Simulation summary

ScGaO3 (C2/m) by r2SCAN → cell volume per atom 11.1 Å^3/atom
O6 Pb2 Sc1 Ta1 (Amm2), under biaxial strain of +3% in the (100) plane by SevenNet-0+D3(BJ) (machine-learned potential) → cell volume per atom 14.4 Å^3/atom
Lu3CuS3Te2 (P-62m) by PBEsol → cell volume per atom 34.9 Å^3/atom
VNiSi (F-43m) by MACE-MPA-0 (machine-learned potential) → cell volume per atom 13.7 Å^3/atom
Al2 Ga3 In1 Sb6 (Cm), uniaxial strain ε = -0.8% along [100] by PBEsol → cell volume per atom 23.4 Å^3/atom
Zr5CN4 (C2/m) by LAK → cell volume per atom 12.6 Å^3/atom
Sc2Ru3Ni3C2 (P-4m2), -1% biaxial strain in the (001) plane by PBE → cell volume per atom 12.5 Å^3/atom
Sb1 Sc1 Se2 Te1 (R3m) by PBE+D3(BJ) → cell volume per atom 26.3 Å^3/atom
Cs1 F4 Li1 Zn1 (P4/mmm) by r²SCAN+rVV10 → cell volume per atom 15.8 Å^3/atom
Ni1 Pd1 (R-3m) by SevenNet-l3i5 (machine-learned potential) → cell volume per atom 13.4 Å^3/atom
Ba2 Fe3 La1 O9 (P-3m1), at p = 2.5 GPa by LDA → cell volume per atom 11.1 Å^3/atom
tetragonal perovskite barium titanate by PBEsol → cell volume per atom 12.8 Å^3/atom [observed: volume = 12.86 Å³/atom (diffraction)]
Al4 Ni2 W3 (C222) by SevenNet-l3i5 (machine-learned potential) → cell volume per atom 14.4 Å^3/atom
CuAu-ordered Al0.5Ga0.5N, under biaxial strain of +1% in the (001) plane by r²SCAN+D3(BJ) → cell volume per atom 10.9 Å^3/atom
zinc oxide (ZnO) by PBE+D3(BJ) → cell volume per atom 12.2 Å^3/atom [observed: volume = 11.90 Å³/atom (298 K, diffraction)]
zinc metastannate (ZnSnO3) (C2/m), uniaxial strain ε = +2.4% along [010] by MACE-MPA-0+D3(BJ) (machine-learned potential) → cell volume per atom 12.6 Å^3/atom
ordered AlP0.25As0.5Sb0.25 (Pmm2), under biaxial strain of +1% in the (001) plane by PET-OMat-S (machine-learned potential) → cell volume per atom 24.6 Å^3/atom
O2 Sn1 Zn1 (P4mm) by PBE+D3(BJ) → cell volume per atom 16.8 Å^3/atom
Ta5 W3 (Cmm2) by EAM (force field) → cell volume per atom 17.1 Å^3/atom
Pb1 S1 Te1 Zn1 (P4/mmm), at p = 0.5 GPa by PBEsol → cell volume per atom 24.6 Å^3/atom
S4 V1 W1 (P-6m2), uniaxial strain ε = +0.5% along [1-100] by PBE+D3(BJ) → cell volume per atom 17.0 Å^3/atom
terbium arsenide (TbAs) (Fm-3m), uniaxial strain ε = +1% along [110] by r2SCAN → cell volume per atom 25.1 Å^3/atom [observed: unstrained TbAs (Fm-3m): volume = 24.69 Å³/atom (diffraction)]
magnesium titanate (MgTiO3) (P4mm) by SCAN → cell volume per atom 12.3 Å^3/atom [observed: MgTiO3 (R-3): volume = 10.26 Å³/atom (diffraction)]
ordered Mg0.2Zn0.8O (C2/m), uniaxial strain ε = +1.5% along [001] by r2SCAN → cell volume per atom 9.7 Å^3/atom